| crystal | symmetry | case | functional | remark | result | lab value |
|---|---|---|---|---|---|---|
| Cd2Hg3ZnSe6 | P3m1 | S substituting for Se (next to 1 Cd and 3 Hg), 1 in 24 | PBE0 | - | calculated largest energy gap near the Fermi level 1.211 eV; calculated energy gap between occupied and unoccupied states 1.211 eV | - |
| chalcopyrite zinc germanium phosphide | - | Bi substitutional on Zn (Bi$_{Zn}$), 1 in 10 | HSE06 | - | calculated largest energy gap near the Fermi level 1.241 eV; calculated energy gap between occupied and unoccupied states 0.000 eV | undoped ZnGeP2 (chalcopyrite, I-42d): band gap 2.2 eV (0 K, direct) |
| LiSrP | P4/nmm | - | PBEsol | - | calculated largest energy gap near the Fermi level 0.706 eV; calculated energy gap between occupied and unoccupied states 0.706 eV | - |
| CsMnCl3 | Pm-3m | - | PBEsol | - | calculated largest energy gap near the Fermi level 2.460 eV; calculated energy gap between occupied and unoccupied states 2.460 eV | - |
| CsTe$_{4}$ | P2$_{1}$/c | Sb substitutional on Te (Sb$_{Te}$) (site 3 of 4), 1 in 32 | HSE06 | - | calculated largest energy gap near the Fermi level 0.790 eV; calculated energy gap between occupied and unoccupied states 0.000 eV | - |
| M-type LuTaO4 | C2/c | Ru substituting for Lu, 1 in 4 | r2SCAN | - | calculated largest energy gap near the Fermi level 0.840 eV; calculated energy gap between occupied and unoccupied states 0.840 eV | - |
| α-copper gallium oxide | - | - | HSE06 | - | calculated largest energy gap near the Fermi level 2.442 eV; calculated energy gap between occupied and unoccupied states 2.442 eV | band gap 2.55 eV (powder, optical absorption) |
| monoclinic WO3 | P21/c | Si substituting for W (site 2 of 2), 1 in 8 | HSE06 | - | calculated largest energy gap near the Fermi level 2.340 eV; calculated energy gap between occupied and unoccupied states 2.340 eV; net μ$_{spin}$ per cell 2 μ_B; max. atomic spin moment m$_{s}$ 0.762 μ_B | undoped WO3 (monoclinic, P21/c): band gap 2.8 eV |
| CsNaCuP | P2$_{1}$/m | Sn substitutional on P (Sn$_{P}$), 1 in 8 | HSE06 | doubtful | calculated largest energy gap near the Fermi level 0.572 eV | - |
| sulfur | P3$_{2}$21 | substitutional Cd atom (Cd$_{S}$) (site 1 of 2), 11.1% Cd | evGW0@r2SCAN | - | calculated largest energy gap near the Fermi level 2.087 eV; calculated energy gap between occupied and unoccupied states 2.087 eV | undoped S (orthorhombic, Fddd): band gap 2.6 eV |
| Li5CrCl8 | Cmmm | - | HSE06 | - | calculated largest energy gap near the Fermi level 4.203 eV; calculated energy gap between occupied and unoccupied states 4.203 eV; max. atomic spin moment m$_{s}$ 2.967 μ_B | - |
| Cs3RbCd2Pb2 | Pm | neutral Pb-on-Cd antisite, 32-atom cell | r2SCAN | - | calculated largest energy gap near the Fermi level 0.381 eV; calculated energy gap between occupied and unoccupied states 0.381 eV | - |
| CsFe$_{2}$S$_{3}$ | C2/m | neutral Cs-site vacancy (V$_{Cs}$), 24-atom cell | r2SCAN | - | calculated largest energy gap near the Fermi level 1.008 eV; calculated energy gap between occupied and unoccupied states 0.000 eV | - |
| tellurium tetrabromide | P$\bar{1}$ | neutral Li interstitial defect (Li$_{i}$), 30-atom cell | LDA | - | calculated largest energy gap near the Fermi level 1.239 eV; calculated energy gap between occupied and unoccupied states 0.170 eV | - |
| Cd$_{4}$Zn$_{4}$SSe$_{7}$ | P3m1 | - | HSE06 | - | calculated largest energy gap near the Fermi level 1.688 eV; calculated energy gap between occupied and unoccupied states 1.688 eV | - |
| CuInGa$_{4}$Se$_{8}$ | P$\bar{4}$2m | Cl substitutional on Se (Cl$_{Se}$) (next to 1 Cu and 2 Ga), 1 in 16 | AM05 | - | calculated largest energy gap near the Fermi level 0.255 eV; calculated energy gap between occupied and unoccupied states 0.000 eV | - |